Calculations on Ta3Nb4C2N5 (space group R3m, No. 160) with r2SCAN yield a density of states within about 0.4 eV of the Fermi level of 0.366 states/eV per atom.
With HISS+SOC, we obtain for LaAu2Li2 (space group I4/mmm, No. 139) a density of states within about 0.2 eV of the Fermi level of 0.387 states/eV per atom.
With r2SCAN, we obtain for TiSSe (space group C2, No. 5) (C2-type ordering) a formation energy of -1.1 eV/atom.
Calculations on La2Rh2PdSn3 (space group Amm2, No. 38) with r2SCAN yield a formation energy of -0.8 eV/atom.
Calculations on Hf3Fe (space group P4/mmm, No. 123) with LDA yield a magnetic moment of 0.0 μB/atom.
With AM05, we obtain for CoNi5 (space group P4/mmm, No. 123) (under biaxial strain of +1.5% in the (001) plane) a density of states within about 0.2 eV of the Fermi level of 1.450 states/eV per atom, a spin polarisation near the Fermi level of -76.78 % and a largest spin moment on one atom of 1.636 μB.
Calculations on Nb8Al (space group I4/mmm, No. 139) (in the unit cell of Nb8In) with WC yield a density of states within about 0.2 eV of the Fermi level of 1.113 states/eV per atom.
With PBEsol, we obtain for FeGa (space group Pm-3m) a magnetic moment of 0.3 μB/atom.
Calculations on ζ′-Au5Sn (under biaxial strain of -1.5% in the (0001) plane) with PET-OMat-S (machine-learned potential) yield a volume of 19 Å³/atom. Measurements on unstrained Au5Sn (R32) find a volume of 17.88 Å³/atom (diffraction).
Calculations on PtTl2F6 (space group P-3m1, No. 164) with r²SCANh (remark: doubtful: the step to a band edge, which was taken from another method's bands, may not hold here) yield an onset of strong absorption (10 per μm) of 3.722 eV, a reflectance at 589 nm of 10.24 %, a refractive index at 589 nm of 1.941, a refractive index at 193 nm of 2.539 and an extinction coefficient at 193 nm of 0.307.
With HSE06, we obtain for Sb2SeO6 (space group Ccce) a theoretical smallest direct gap of 2.745 eV and a median energy of the optical transitions of 7.462 eV.
With HSE06, we obtain for TiNi2Au (space group P4/mmm) a density of states within about 0.2 eV of the Fermi level of 0.672 states/eV per atom.
With MACE-MPA-0 (machine-learned potential), we obtain for Hf2ZnAl (space group Amm2, No. 38) a formation energy of -0.3 eV/atom.
Calculations on ZrPd8 (space group I4/mmm) with r2SCAN yield a formation energy of -0.5 eV/atom.
With HSE06, we obtain for NaHSe (space group P21/m) (+1.5% shear strain between [001] and [010]) a mean distance to the nearest neighbour of 1.886 Å, a shortest distance from H to its first shell of neighbours of 1.471 Å and a longest distance from H to its first shell of neighbours of 1.471 Å.
With TM, we obtain for CrSi (space group P212121) a theoretical band gap of 0.0 eV. In the lab, CrSi (P213) shows a band gap of 0 eV (metallic, no gap).